Simulation summary

Within r2SCAN+rVV10, the manganese chromium sulfide MnCrS4 (space group C2/m, #12) (remark: metallic, and in good metals electrons carry most of the heat) is found to have a bulk over shear modulus of 1.89, a longitudinal sound speed of 4.79 km/s, a transverse sound speed of 2.67 km/s, a mean sound speed of 2.97 km/s, a Debye temperature of 341 K and a minimum lattice thermal conductivity of 0.84 W/(m K).

Within r2SCAN, Na3Ir(NO2)6 (space group R-3m, #166) is found to have a bulk over shear modulus of 2.10, a longitudinal sound speed of 4.32 km/s, a transverse sound speed of 2.33 km/s, a mean sound speed of 2.60 km/s, a Debye temperature of 337 K and a minimum lattice thermal conductivity of 0.95 W/(m K).

Within r2SCAN, MgGa2S4 (space group C2/c) is found to have a bulk over shear modulus of 1.61, a longitudinal sound speed of 5.07 km/s, a transverse sound speed of 2.95 km/s, a mean sound speed of 3.28 km/s, a Debye temperature of 353 K and a minimum lattice thermal conductivity of 0.80 W/(m K).

Y3Sn4 (space group Cmcm) was studied in r2SCAN (remark: metallic, and in good metals electrons carry most of the heat), where its bulk over shear modulus equals 1.70, its longitudinal sound speed equals 4.29 km/s, its transverse sound speed equals 2.46 km/s, its mean sound speed equals 2.74 km/s, its Debye temperature equals 270 K and its minimum lattice thermal conductivity equals 0.56 W/(m K).

Within r2SCAN+rVV10, In4SiS4 (space group Cc) is found to have a bulk over shear modulus of 2.25, a longitudinal sound speed of 2.92 km/s, a transverse sound speed of 1.54 km/s, a mean sound speed of 1.73 km/s, a Debye temperature of 175 K and a minimum lattice thermal conductivity of 0.39 W/(m K).

the strontium silicide SrSi (space group Cmcm, #63) was studied in r2SCAN (remark: metallic, and in good metals electrons carry most of the heat), where its bulk over shear modulus equals 1.31, its longitudinal sound speed equals 5.14 km/s, its transverse sound speed equals 3.16 km/s, its mean sound speed equals 3.49 km/s, its Debye temperature equals 343 K and its minimum lattice thermal conductivity equals 0.69 W/(m K).

intermetallic Zr5Bi (space group Cmmm, #65) was studied in r2SCAN (remark: metallic, and in good metals electrons carry most of the heat), where its bulk over shear modulus equals 3.09, its longitudinal sound speed equals 4.13 km/s, its transverse sound speed equals 1.96 km/s, its mean sound speed equals 2.21 km/s, its Debye temperature equals 230 K and its minimum lattice thermal conductivity equals 0.55 W/(m K).

Within r2SCAN, Ca2Co2SiC (space group Immm, #71) (remark: metallic, and in good metals electrons carry most of the heat) is found to have a bulk over shear modulus of 2.15, a longitudinal sound speed of 6.41 km/s, a transverse sound speed of 3.43 km/s, a mean sound speed of 3.83 km/s, a Debye temperature of 445 K and a minimum lattice thermal conductivity of 1.1 W/(m K).

intermetallic SrCa3Ga4 (space group P4/mmm, #123) was studied in r2SCAN (remark: metallic, and in good metals electrons carry most of the heat), where its bulk over shear modulus equals 1.52, its longitudinal sound speed equals 4.33 km/s, its transverse sound speed equals 2.57 km/s, its mean sound speed equals 2.84 km/s, its Debye temperature equals 287 K and its minimum lattice thermal conductivity equals 0.61 W/(m K).

the calcium zirconium niobium nitride Ca3ZrNb2N6 (space group C2/m, #12) was studied in r2SCAN (remark: metallic, and in good metals electrons carry most of the heat), where its bulk over shear modulus equals 1.36, its longitudinal sound speed equals 8.48 km/s, its transverse sound speed equals 5.17 km/s, its mean sound speed equals 5.71 km/s, its Debye temperature equals 733 K and its minimum lattice thermal conductivity equals 1.9 W/(m K).

Within r2SCAN, the strontium lanthanum palladium phosphide SrLaPd2P2 (space group P-3m1, #164) (remark: metallic, and in good metals electrons carry most of the heat) is found to have a bulk over shear modulus of 2.15, a longitudinal sound speed of 4.81 km/s, a transverse sound speed of 2.58 km/s, a mean sound speed of 2.88 km/s, a Debye temperature of 308 K and a minimum lattice thermal conductivity of 0.71 W/(m K).

Within r2SCAN+U, MgCrP2O7 (space group C2, #5) is found to have a bulk over shear modulus of 1.88, a longitudinal sound speed of 7.75 km/s, a transverse sound speed of 4.32 km/s, a mean sound speed of 4.81 km/s, a Debye temperature of 644 K and a minimum lattice thermal conductivity of 1.8 W/(m K).

Cu6AuZn5 (space group Immm) was studied in r2SCAN (remark: metallic, and in good metals electrons carry most of the heat), where its bulk over shear modulus equals 4.07, its longitudinal sound speed equals 4.35 km/s, its transverse sound speed equals 1.87 km/s, its mean sound speed equals 2.12 km/s, its Debye temperature equals 269 K and its minimum lattice thermal conductivity equals 0.82 W/(m K).

the niobium selenide Nb2Se3 (space group P21/m, #11) was studied in r2SCAN (remark: metallic, and in good metals electrons carry most of the heat), where its bulk over shear modulus equals 1.60, its longitudinal sound speed equals 4.37 km/s, its transverse sound speed equals 2.55 km/s, its mean sound speed equals 2.83 km/s, its Debye temperature equals 307 K and its minimum lattice thermal conductivity equals 0.70 W/(m K). Experiment gives Nb2Se3 (P21/m) a Debye temperature of 223 K (monoclinic, Mo2S3 type, single crystal, calorimetric, relaxation calorimetry).

the strontium copper fluoride Sr2CuF7 (space group C2/c, #15) was studied in r2SCAN, where its bulk over shear modulus equals 3.30, its longitudinal sound speed equals 3.52 km/s, its transverse sound speed equals 1.64 km/s, its mean sound speed equals 1.84 km/s, its Debye temperature equals 222 K and its minimum lattice thermal conductivity equals 0.62 W/(m K).

Within r2SCAN, intermetallic Sr5ZnIn2 (space group Pbam, #55) (remark: metallic, and in good metals electrons carry most of the heat) is found to have a bulk over shear modulus of 1.35, a longitudinal sound speed of 3.30 km/s, a transverse sound speed of 2.02 km/s, a mean sound speed of 2.23 km/s, a Debye temperature of 200 K and a minimum lattice thermal conductivity of 0.37 W/(m K).

Within r2SCAN, the terbium ruthenium boride Tb2RuB6 (space group Pbam, #55) (remark: metallic, and in good metals electrons carry most of the heat) is found to have a bulk over shear modulus of 1.11, a longitudinal sound speed of 7.43 km/s, a transverse sound speed of 4.75 km/s, a mean sound speed of 5.22 km/s, a Debye temperature of 704 K and a minimum lattice thermal conductivity of 1.9 W/(m K).

intermetallic Mg3NiPd2In3 (space group P-62m, #189) was studied in r2SCAN (remark: metallic, and in good metals electrons carry most of the heat), where its bulk over shear modulus equals 2.64, its longitudinal sound speed equals 4.31 km/s, its transverse sound speed equals 2.16 km/s, its mean sound speed equals 2.42 km/s, its Debye temperature equals 275 K and its minimum lattice thermal conductivity equals 0.70 W/(m K).

Within r2SCAN, BaAu2(SO4)4 (space group C2/m, #12) is found to have a bulk over shear modulus of 1.35, a longitudinal sound speed of 3.02 km/s, a transverse sound speed of 1.84 km/s, a mean sound speed of 2.04 km/s, a Debye temperature of 238 K and a minimum lattice thermal conductivity of 0.58 W/(m K).

intermetallic FeCuZn6 (space group P4/mmm, #123) was studied in r2SCAN (remark: metallic, and in good metals electrons carry most of the heat), where its bulk over shear modulus equals 2.49, its longitudinal sound speed equals 4.70 km/s, its transverse sound speed equals 2.40 km/s, its mean sound speed equals 2.69 km/s, its Debye temperature equals 340 K and its minimum lattice thermal conductivity equals 0.95 W/(m K).

the cadmium bismuth antimonide CdBiSb (space group C2, #5) was studied in r2SCAN+rVV10 (remark: metallic, and in good metals electrons carry most of the heat), where its bulk over shear modulus equals 2.84, its longitudinal sound speed equals 2.54 km/s, its transverse sound speed equals 1.25 km/s, its mean sound speed equals 1.40 km/s, its Debye temperature equals 133 K and its minimum lattice thermal conductivity equals 0.29 W/(m K).

Hf2AuZn6 (space group P-3m1) was studied in r2SCAN (remark: metallic, and in good metals electrons carry most of the heat), where its bulk over shear modulus equals 4.04, its longitudinal sound speed equals 3.79 km/s, its transverse sound speed equals 1.64 km/s, its mean sound speed equals 1.85 km/s, its Debye temperature equals 218 K and its minimum lattice thermal conductivity equals 0.62 W/(m K).

Within r2SCAN, intermetallic ScIr6Al5 (space group Immm, #71) (remark: metallic, and in good metals electrons carry most of the heat) is found to have a bulk over shear modulus of 1.98, a longitudinal sound speed of 5.47 km/s, a transverse sound speed of 3.00 km/s, a mean sound speed of 3.35 km/s, a Debye temperature of 415 K and a minimum lattice thermal conductivity of 1.1 W/(m K).

Mo5Cr3 (space group Cmmm) was studied in r2SCAN (remark: metallic, and in good metals electrons carry most of the heat), where its bulk over shear modulus equals 1.92, its longitudinal sound speed equals 6.42 km/s, its transverse sound speed equals 3.56 km/s, its mean sound speed equals 3.96 km/s, its Debye temperature equals 487 K and its minimum lattice thermal conductivity equals 1.3 W/(m K).

Within r2SCAN, Ca2BN2Cl (space group Pnma, #62) is found to have a bulk over shear modulus of 2.40, a longitudinal sound speed of 6.41 km/s, a transverse sound speed of 3.32 km/s, a mean sound speed of 3.71 km/s, a Debye temperature of 430 K and a minimum lattice thermal conductivity of 1.1 W/(m K).

Within r2SCAN+rVV10, CuIn5Se4S4 (space group P-42m, #111) is found to have a bulk over shear modulus of 2.07, a longitudinal sound speed of 3.59 km/s, a transverse sound speed of 1.94 km/s, a mean sound speed of 2.17 km/s, a Debye temperature of 219 K and a minimum lattice thermal conductivity of 0.48 W/(m K).

Zn2Br3Cl (space group Pmm2) was studied in r2SCAN+rVV10, where its bulk over shear modulus equals 1.97, its longitudinal sound speed equals 2.83 km/s, its transverse sound speed equals 1.55 km/s, its mean sound speed equals 1.73 km/s, its Debye temperature equals 172 K and its minimum lattice thermal conductivity equals 0.37 W/(m K).

Within r2SCAN+rVV10, the nickel platinum telluride NiPtTe3 (space group R-3m, #166) (remark: metallic, and in good metals electrons carry most of the heat) is found to have a bulk over shear modulus of 2.02, a longitudinal sound speed of 3.18 km/s, a transverse sound speed of 1.74 km/s, a mean sound speed of 1.94 km/s, a Debye temperature of 203 K and a minimum lattice thermal conductivity of 0.46 W/(m K).

Sc3Mg2Cu (space group P4/mmm) was studied in r2SCAN (remark: metallic, and in good metals electrons carry most of the heat), where its bulk over shear modulus equals 1.90, its longitudinal sound speed equals 5.57 km/s, its transverse sound speed equals 3.10 km/s, its mean sound speed equals 3.45 km/s, its Debye temperature equals 370 K and its minimum lattice thermal conductivity equals 0.85 W/(m K).

Al2Te3 (space group Cc) was studied in r2SCAN+rVV10, where its bulk over shear modulus equals 1.56, its longitudinal sound speed equals 3.48 km/s, its transverse sound speed equals 2.04 km/s, its mean sound speed equals 2.26 km/s, its Debye temperature equals 213 K and its minimum lattice thermal conductivity equals 0.42 W/(m K).

the vanadium ruthenium silicide VRu3Si2 (space group P4/mmm, #123) was studied in r2SCAN (remark: metallic, and in good metals electrons carry most of the heat), where its bulk over shear modulus equals 2.16, its longitudinal sound speed equals 7.03 km/s, its transverse sound speed equals 3.76 km/s, its mean sound speed equals 4.20 km/s, its Debye temperature equals 536 K and its minimum lattice thermal conductivity equals 1.5 W/(m K).

Within r2SCAN, the calcium iridium germanide Ca3Ir2Ge4 (space group C2/m, #12) (remark: metallic, and in good metals electrons carry most of the heat) is found to have a bulk over shear modulus of 1.80, a longitudinal sound speed of 4.35 km/s, a transverse sound speed of 2.45 km/s, a mean sound speed of 2.73 km/s, a Debye temperature of 296 K and a minimum lattice thermal conductivity of 0.68 W/(m K).